Computed values

Task: estimate the GW (G₀W₀@PBE) result for Al2GaP2As in P3m1 (-3% biaxial strain in the (10-10) plane).
Answer: computed energy band gap 1.32 eV

Task: estimate the WC result for K2AuAlI6 in P4/mmm (at 2 GPa).
Answer: computed energy band gap 0.00 eV

Q: What does B3LYP give for MgGeSi2O6 in R3 (on the lattice of MgGeTi2O6)?
A: The computed energy band gap is 4.17 eV.

Task: estimate the SevenNet-l3i5 (machine-learned potential) result for LiSn2B4 in Amm2 (remark: doubtful: it includes the strain energy of another functional's geometry).
Answer: formation energy 0.44 eV atom⁻¹

Task: estimate the revPBE result for NaVO2 in C2/m (+2.4% biaxial strain in the (100) plane).
Answer: electronic DOS in a window of about ±0.4 eV centered on the Fermi energy 0.568 states/eV per atom and largest on-site spin moment 1.423 μB
In experiments on unstrained NaVO2 (C2/m), the ordered moment is 0.98 μB (powder, for V).

Q: What does DFT-PBEsol give for Sr4RhSbO8 in C2/m?
A: The mean bond length between the Sb site and its 6 nearest neighbours is 1.984 angstrom.

Task: estimate the DFT-HSE06 result for BaPbPI in Pmm2 (on the lattice of BaPbAsI).
Answer: computed Eg^dir 1.234 eV

Task: estimate the DFT-PBEsol result for Mn3Fe3Ga2 in C2/m (+2.4% biaxial strain in the (010) plane).
Answer: longest Fe bond length in the first coordination shell 2.623 angstrom and out-of-plane strain ε⊥ for the (010) orientation -4.030 %

Task: estimate the MACE-MPA-0 (machine-learned potential) result for cubic ReO3.
Answer: lowest Γ-point phonon frequency excluding acoustic modes (imaginary reported as negative) 229.7 cm⁻¹

Q: What does GFN1-xTB (tight binding) give for rock-salt SiC in Fm-3m (+3.6% uniaxial strain along [111], other dimensions held) (remark: without LO-TO splitting)?
A: The highest optical phonon frequency at Γ is 246 cm⁻¹.
Experiment gives unstrained SiC (3-layer polytype, F-43m) a highest zone-centre phonon of 795 cm⁻¹ (Raman).

Q: What does DFT-PBEsol give for AlBAs2 in Cm (+1.5% biaxial strain in the (001) plane)?
A: The electronic DOS in a window of about ±0.4 eV centered on the Fermi energy is 0.164 states/eV per atom, the E_strained − E_unstrained is 3.011 meV atom⁻¹ and the avg. in-plane stress (+ = tension) is 1.618 GPa.

Q: What does PBE0 give for hexagonal YAlO3?
A: The computed Eg^dir is 6.446 eV.

Q: What does DFT-PBE give for ZnSnO3 in P2/c (-3% biaxial strain in the (001) plane) (remark: without LO-TO splitting)?
A: The highest optical phonon frequency at Γ is 675 cm⁻¹.

Task: estimate the DFT-PBE result for FePd in P6_3/mmc (-1% biaxial strain in the (0001) plane).
Answer: total magnetic moment per atom 1.61 Bohr magnetons per atom
Experiment gives unstrained FePd (disordered fcc, Fm-3m) a saturation moment per atom of 1.5 μB (298 K, atomically disordered).

Task: estimate the DFT-PBEsol result for CaCu3Sn4O12 in Im-3 (on the lattice of CaCu3Ru4O12).
Answer: total magnetic moment per atom 0.15 Bohr magnetons per atom

Task: estimate the DFT-PBEsol result for SrCd3F8 in Pm-3m.
Answer: computed Eg^dir 3.454 eV

Task: estimate the PBE+D3(BJ) result for ScTaP2Cl2 in P2/m.
Answer: atomic volume 20.2 Å3/atom

Task: estimate the PBE0@PBE result for tetragonal WO3 in P4/nmm (-1% biaxial strain in the (100) plane).
Answer: computed energy band gap 2.82 eV
Measurements on unstrained WO3 (phase not stated) find a band gap of 2.8 eV (indirect, approximate).

Q: What does DFT (LDA) give for ZrPtSe4 in P-3m1 (-3% uniaxial strain along [11-20])?
A: The electronic DOS in a window of about ±0.2 eV centered on the Fermi energy is 0.175 states/eV per atom.

Task: estimate the DFT-PBE result for Na5LiS6 in Amm2 (at 2 GPa).
Answer: lowest Γ-point phonon frequency excluding acoustic modes (imaginary reported as negative) -62.95 cm⁻¹

Task: estimate the WC result for HfZrCSe in R3m (-2.4% biaxial strain in the (0001) plane) (remark: doubtful: the smearing may have much effect on the result).
Answer: total DOS at the Fermi energy 0.309 states/eV per atom

Task: estimate the PBE+U result for EuGa2P2 in P2/m.
Answer: largest on-site spin moment 6.730 μB

Task: estimate the LAK result for Ru in Fm-3m.
Answer: atomic volume 14.1 Å3/atom
Measurements on Ru (P63/mmc) find a volume of 13.55 Å³/atom (diffraction).

Task: estimate the DFT-PBEsol result for ZnWO4 in P2/c (-0.5% biaxial strain in the (001) plane) (remark: doubtful).
Answer: hole effective mass mh* harmonically averaged over directions 1.422 m₀